First-principles data

Ba3 Ge2 Zn4 in C2/m, No. 12, (110)-oriented surface, 16.5 Å thick film; HISS; density of states N(E) averaged over approximately E<sub>F</sub> ± 0.2 eV: 0.457 states/eV per atom
Mn1 O4 Pd1 in C2/m, No. 12, nanosheet, 1 layer thick; rVV10 (remark: not the ground state); electron effective mass: 1.37 m_e
Ba3SrMg4 in P4/mmm, neutral H interstitial, 32-atom cell, from the pure elements; r2SCAN; formation enthalpy: -0.5 eV
Al2 As4 Sr3 in C2/m, No. 12; PET-OMat-S (machine-learned potential); formation enthalpy: -0.9 eV atom⁻¹
monoclinic Pt<sub>3</sub>Si, Ir<sub>Pt</sub> center (site 2 of 3), 1 of 24 replaced; r2SCAN+SOC; density of states N(E) averaged over approximately E<sub>F</sub> ± 0.4 eV: 0.357 states/eV per atom
N4 Si1 Sn1 Zn2 in I-4, No. 82; r2SCANh; computed max. energy gap near E<sub>F</sub>: 2.638 eV; computed electronic gap between occupied and empty levels: 2.638 eV
Fe8 Mn1 Pd3 in Pmmm, No. 47; HSE06; computed energy band gap: 0.0 eV
Ac1 Na1 Po2 in R-3m, No. 166, (11-20)-oriented surface, 9.6 Å thick film; MGGAC; computed energy band gap: 2.2 eV
L21 TaCo<sub>2</sub>Ga; MACE-MPA-0 (machine-learned potential); V/N: 13 Å³ per atom; vs measured: volume = 12.99 Å³/atom (diffraction)
Ir1 La4 S1 Se2 in P2/m, No. 10, neutral S<sub>Se</sub> center (site 2 of 2), 32 atoms per supercell, pure elements as reference; HSE06 (remark: doubtful: it includes the strain energy of another functional's geometry); formation enthalpy: 0.0 eV
Ga1 N6 Sc2 Y3 in Cm, No. 8, neutral Sc<sub>Y</sub> center (site 2 of 3), calculated in a cell of 36 atoms; r2SCAN; computed max. energy gap near E<sub>F</sub>: 1.114 eV; computed electronic gap between occupied and empty levels: 1.114 eV
Cu1 In1 O3 in R3m, No. 160, (11-20)-oriented surface, 8.5 Å thick film; r2SCAN+D4 (remark: doubtful: the cells may differ in a second way, such as a distortion that only some of them made, so their differences needn't come from the stated change); E<sub>vac</sub> − E<sub>VBM</sub>: 6.0 eV
C1 Si7 in I-42m, No. 121, (100)-oriented surface, 7.8 Å thick film; LDA; work function φ: 4.9 eV
Co1 Ga1 Mn1 Nb1 in F-43m, No. 216; PBEsol; lattice constant a: 5.873 Å; mass density: 9.066 g/cm³; ⟨d<sub>NN</sub>⟩: 2.543 Å; minimum interatomic distance: 2.543 Å
InGa4BP6 in P3m1, Sn substituting for P (site 5 of 6), 1 in 24; LDA (remark: doubtful: it includes the strain energy of another functional's geometry); substitution energy: 2.2 eV
Ag1 Ga3 Sr2 Zn4 in C222, No. 21, Hg<sub>Ga</sub> center (5-fold site), 1 of 9 replaced; r2SCAN; density of states N(E) averaged over approximately E<sub>F</sub> ± 0.4 eV: 0.384 states/eV per atom
Hf1 N4 Ti5 V2 in Pm, No. 6; r2SCAN+D3(BJ)-ATM+SOC; formation enthalpy: -1.3 eV atom⁻¹
Al5 Ta4 in I4/mmm, No. 139; r2SCAN; lattice constant a: 8.823 Å; c-axis length: 3.776 Å
Pt3NiCuAl3 in R3, Pd substituting for Ni, 1 in 4; HSE06; substitution energy: -0.9 eV
Fe1 Mn2 Sn1 in F-43m, No. 216; PET-OMat-S (machine-learned potential) (remark: without LO-TO splitting); highest-frequency Γ mode without LO–TO splitting: 251 cm⁻¹
Mo1 N4 Sc3 in P2/c, No. 13, neutral Va<sub>Mo</sub> center, calculated in a cell of 32 atoms; r2SCAN; average nearest-neighbor outward relaxation at the defect site: 0.086 Å; largest displacement of a host atom: 0.182 Å
GdNiAl in P-62m, Lu substituting for Gd, 1 in 9; PBEsol; density of states N(E) averaged over approximately E<sub>F</sub> ± 0.4 eV: 0.727 states/eV per atom; spin polarization near the Fermi level: -0.62 %; M<sub>tot</sub> per cell: 57.35 μ_B; maximum local spin moment: 7.003 μ_B
Au1 In1 Sn1 in Cm, No. 8, neutral Va<sub>Au</sub> center (site 1 of 4), calculated in a cell of 36 atoms; HISS; density of states N(E) averaged over approximately E<sub>F</sub> ± 0.4 eV: 0.333 states/eV per atom
ε-FeSi-type nickel monosilicide, Cu<sub>Ni</sub> center, 1 of 16 replaced; LDA (remark: doubtful: it includes the strain energy of another functional's geometry); substitution energy: 1.6 eV
Cu2 Ga1 La2 in C2/m, No. 12, Ag<sub>Cu</sub> center, 1 of 14 replaced; SevenNet-l3i5 (machine-learned potential); substitution energy: 0.1 eV
Sc6 Si1 Sn2 in P-62m, No. 189, (10-10)-oriented surface, 13.3 Å thick film; PBEsol; density of states N(E) averaged over approximately E<sub>F</sub> ± 0.2 eV: 1.598 states/eV per atom
SrZnO2 in P3121, (10-10) surface, 16.3 Å film; MS1 (remark: doubtful: it includes the strain energy of another functional's geometry); surface energy per unit area: 0.9 J m⁻²
In1 N8 Sc3 Y4 in R3m, No. 160, neutral Va<sub>Sc</sub> center (site 3 of 3), calculated in a cell of 48 atoms; r2SCAN (remark: doubtful: the moment doesn't fit the electron count, so bands are partly filled on this k-mesh); M<sub>tot</sub> per cell: 2.625 μ_B; maximum local spin moment: 0.342 μ_B
spinel nickel orthogermanate, P<sub>O</sub> center, 1 of 32 replaced; r2SCAN+rVV10; substitution energy: 5.5 eV
Cu3 Te4 Zn1 in P-43m, No. 215, neutral Cu<sub>Te</sub> center, 32 atoms per supercell, pure elements as reference; r2SCAN+D4; formation enthalpy: 2.4 eV
ZrPtS2Se2 in P-3m1, Bi substituting for Se, 1 in 8; r2SCAN+D3(BJ)+SOC; computed electronic gap between occupied and empty levels: 0.000 eV
Al1 La3 S7 Ti1 in P6<sub>3</sub>, No. 173, Si<sub>Al</sub> center, 1 of 4 replaced; r2SCAN; lattice constant a: 10.27 Å; c-axis length: 6.012 Å; ⟨d⟩ from the doped site to its 4 NNs: 2.128 Å; change in average atomic volume: -1.382 %